Simulation summary

Task: estimate the PET-OMAD-S+D3(BJ) (machine-learned potential) result for ordered ZnS0.8Te0.2 (#160).
Answer: energy of formation -0.72 eV per atom

Q: What does PBE+D3(BJ) give for Cd5LiO3F5 (#160)?
A: The calculated band gap is 0.87 eV.

Task: estimate the LDA result for BaMoP2O8 (C2/m).
Answer: largest spin moment on one atom 1.546 μB
Experimentally, it has an ordered moment of 1.42 μB (monoclinic yavapaiite-type, for Mo, 1.5 K, neutron powder diffraction).

Q: What does PBE+D3(BJ) give for Ag2I3 (R-3c) (at 8 GPa)?
A: The density of states within about 0.2 eV of the Fermi level is 0.804 states/eV per atom.

Q: What does r2SCANh give for cubic barium titanate?
A: The calculated smallest direct gap is 3.057 eV.
In experiments on it, the band gap is 3.41 eV (thermal gap from high-temperature equilibrium conductivity (above 600 C), conductivity minimum vs PO2).

Q: What does PBE give for ordered In0.75Ga0.25Se (#97) ((110) plane strained biaxially by +1.2%)?
A: The energy relative to the unstrained cell is 1.343 meV/atom and the mean in-plane stress, positive in tension is 0.625 GPa.

Q: What does PBE give for Ge2N2O (#36) (+2.4% [001] uniaxial strain)?
A: The longest distance from Ge to its first shell of neighbours is 1.857 Å and the mean transverse strain is -0.272 %.

Task: estimate the PBE0 result for tetragonal lead titanate (#99) (-0.75% [001] uniaxial strain).
Answer: calculated band gap 3.92 eV

Task: estimate the PBE result for cubic perovskite MoCaO3 (#221).
Answer: density of states within about 0.2 eV of the Fermi level 0.370 states/eV per atom, shear modulus (Hill average) 63.64 GPa, Young's modulus (Hill average) 171.4 GPa, elastic constant C11 350.8 GPa, elastic constant C12 104.5 GPa and elastic constant C44 39.54 GPa

Task: estimate the GW (G0W0 from PBEsol) result for Li2O (Fm-3m) (at 1.5 GPa).
Answer: calculated band gap 7.41 eV
When Li2O (Fm-3m) at ambient pressure is measured, the band gap is 8.0 eV (single crystal).

Task: estimate the PBE+D3(BJ) result for VHfS4 (P2/m).
Answer: net moment 0.17 μB per atom

Q: What does PBEsol give for ordered HgS0.5Te0.5 (#156) (uniaxial ε_[0001] = +2%, ε⊥ = 0)?
A: The mean distance to the nearest neighbour is 2.637 Å, the shortest distance from Te to its first shell of neighbours is 2.788 Å and the longest distance from Te to its first shell of neighbours is 2.840 Å.

Task: estimate the PBE result for WGeSiO6 (#3).
Answer: calculated band gap 2.84 eV

Q: What does PET-OMat-S (machine-learned potential) give for B2 indium bismuthide?
A: The energy relative to the F-43m structure is 58.99 meV/atom.

Q: What does revTPSS give for RuNi (Pm-3m) (remark: doubtful: it includes the strain energy of another functional's geometry)?
A: The energy relative to the P3m1 structure is 97.98 meV/atom.

Task: estimate the PBE result for Ga2InScO6 (#146) ((0001) plane strained biaxially by +1%).
Answer: lattice constant a 5.332 Å, lattice constant c 13.90 Å, density 5.752 g/cm³, mean distance to the nearest neighbour 2.000 Å, shortest distance from Ga to its first shell of neighbours 1.967 Å and longest distance from Ga to its first shell of neighbours 2.167 Å

Task: estimate the PBE result for PbGeSi4N8 (#216).
Answer: volume 9.8 Å³ per atom

Q: What does PBEsol give for rock-salt CsBr (Fm-3m)?
A: The volume is 46.7 Å³ per atom.

Q: What does PBEsol give for ordered Cd0.25Zn0.75O (#8)?
A: The volume is 12.9 Å³ per atom.

Q: What does PBE give for Zr2SiN4 (#9) (remark: doubtful)?
A: The mean electron mass is 1.71 electron masses.

Task: estimate the PBEsol result for Cd4GeSiO8 (I-4).
Answer: volume 14.0 Å³ per atom

Task: estimate the PET-OMAD-S+D3(BJ) (machine-learned potential) result for ordered AlTe0.5Se0.25S0.25 (#156).
Answer: energy of formation -0.43 eV per atom

Task: estimate the LDA result for MoHf (#187) (remark: doubtful: it includes the strain energy of another functional's geometry).
Answer: energy of formation 0.36 eV per atom

Q: What does PBEsol give for rock-salt yttrium monosulfide?
A: The volume is 20.3 Å³ per atom.
Measurements on YS (Fm-3m) find a volume of 20.65 Å³/atom (diffraction).